Calculated properties

When Zn2Mg2SeTe3 (R3m) is calculated with evGW@r2SCAN, the calculated direct band gap is 3.095 eV.

When L12 Ir3Ti (No. 221) is calculated with HSE06, the atomic volume is 14 A^3/atom. In experiments on Ir3Ti (Pm-3m), the volume is 14.21 Å³/atom (diffraction).